We ran r2SCAN on NaCaLuH₆ [P6̄, #174] (at p = 2.5 GPa) (remark: without LO-TO splitting) and found that its maximum zone-center phonon frequency (no LO-TO splitting) is 1302 cm-1. We ran PBEsol on Ga₃AlPAs₃ [Amm2, #38] ((001)-plane biaxial strain: +1.5%) (remark: without LO-TO splitting) and found that its maximum zone-center phonon frequency (no LO-TO splitting) is 365 cm-1. We ran LDA on MnAl2 [P4/mmm] (on the lattice of MnGa2) (remark: without LO-TO splitting) and found that its maximum zone-center phonon frequency (no LO-TO splitting) is 411 cm-1. When GeSiS₂Se₂ [C2, #5] is calculated with PBEsol (remark: without LO-TO splitting), the maximum zone-center phonon frequency (no LO-TO splitting) is 513 cm-1. When Sn3Si6C [Imm2] is calculated with r2SCAN (remark: without LO-TO splitting), the maximum zone-center phonon frequency (no LO-TO splitting) is 488 cm-1. We ran MACE-MPA-0 (machine-learned potential) on La3AlC [Pm-3m] (on the lattice of La3AlO) (remark: without LO-TO splitting) and found that its maximum zone-center phonon frequency (no LO-TO splitting) is 174 cm-1. When Ru₄RhAg [P6̄m2, #187] is calculated with PET-MAD-S 1.6 (machine-learned potential) (remark: without LO-TO splitting), the maximum zone-center phonon frequency (no LO-TO splitting) is 266 cm-1. When InSbSe₃ [Cmc2₁, #36] is calculated with rVV10 (remark: without LO-TO splitting), the maximum zone-center phonon frequency (no LO-TO splitting) is 205 cm-1. When Ta2Se3 [P21/m] (-2.4% biaxial strain in the (100) plane) is calculated with MACE-MPA-0 (machine-learned potential) (remark: without LO-TO splitting), the maximum zone-center phonon frequency (no LO-TO splitting) is 243 cm-1. When NaGaAs [C2/m, #12] (at p = 1.5 GPa) is calculated with r2SCAN (remark: without LO-TO splitting), the maximum zone-center phonon frequency (no LO-TO splitting) is 271 cm-1. We ran rVV10 on tetradymite-type Sb₂SeTe₂ [R3̄m, #166] (remark: without LO-TO splitting) and found that its maximum zone-center phonon frequency (no LO-TO splitting) is 168 cm-1. In the lab, it shows a highest zone-centre phonon of 168 cm⁻¹ (rhombohedral tetradymite-type, 300 K, polarised micro-Raman). When arsenic trifluoride (AsF₃) [Pna2₁, #33] (at p = 4.5 GPa) is calculated with HSE06+D3(BJ) (remark: without LO-TO splitting), the maximum zone-center phonon frequency (no LO-TO splitting) is 724 cm-1.